| compound | symmetry | system | functional | remark | result | observed |
|---|---|---|---|---|---|---|
| CsPt2Zn3 | Cmcm | - | RPBE | on (100) | DFT-RPBE potential of zero charge (pzc) -2.08 V; areal double-layer capacitance C_dl from DFT-RPBE 13.8 μF/cm² | - |
| Mg16Hf15ReB64 | P6/mmm | - | DFT (r2SCAN) | - | ΔH_f -0.6 eV atom⁻¹ | - |
| Ca7Mg2N6 | C2/m | (20-1) surface | r²SCAN+U | - | ionization potential 2.6 eV | - |
| Ta4AsSe | Pmma | - | r²SCAN+rVV10 | - | compression modulus 96 GPa | - |
| L10 NbIr | - | - | DFT (r2SCAN) | - | density 14.95 g/cm3; formation energy with respect to competing phases -2 meV atom⁻¹; cohesive energy per atom 7.34 eV atom⁻¹; DOS at the Fermi level 0.77 per eV per atom | density 15.2 g/cm³ (L1_0) |
| CdZn3Te4 | I-42m | - | r²SCAN+rVV10 | - | ΔH_f -0.5 eV atom⁻¹ | - |
| PtGa15RhSn7O40 | P1 | - | r²SCANh | - | atomic volume 12 Å^3/atom | - |
| ScSiSb (001) | P4/nmm | - | DFT (r2SCAN) | - | WF 4.9 eV | - |
| Mg4ZnO5 | Cmmm | - | hybrid DFT (HSE06) | - | theoretical E_gap 4.5 eV | - |
| Ge2Si3 | P4_12_12 | - | DD-r²SCANH with spin-orbit coupling | - | theoretical E_gap 1.8 eV | - |
| Cd16Ga16O15N16Te | P1 | - | hybrid DFT (HSE06) | - | atomic volume 14 Å^3/atom | - |
| Gd2ZrO5 | Cmcm | - | r²SCAN+rVV10 | - | atomic volume 16 Å^3/atom | - |
| BeSi2C3 | P6_3/mmc | - | DFT (r2SCAN) | - | theoretical E_gap 1.1 eV | - |
| NbO | Pm-3m | - | r²SCAN+rVV10 | - | theoretical E_gap 0.0 eV | band gap 0 eV (a metal, no gap) |
| BaPdSe | Cmcm | neutral Se vacancy, in the selenium-rich limit | DFT (r2SCAN) | - | E_f 3.5 eV | - |
| CeThO4 | Pmmn | - | r²SCAN (on a learned potential's structures, which DFT didn't relax again where its forces were small, with any size correction from that potential's own relaxations) | - | E_m (Cu_i, lowest-barrier path) 1.96 eV | - |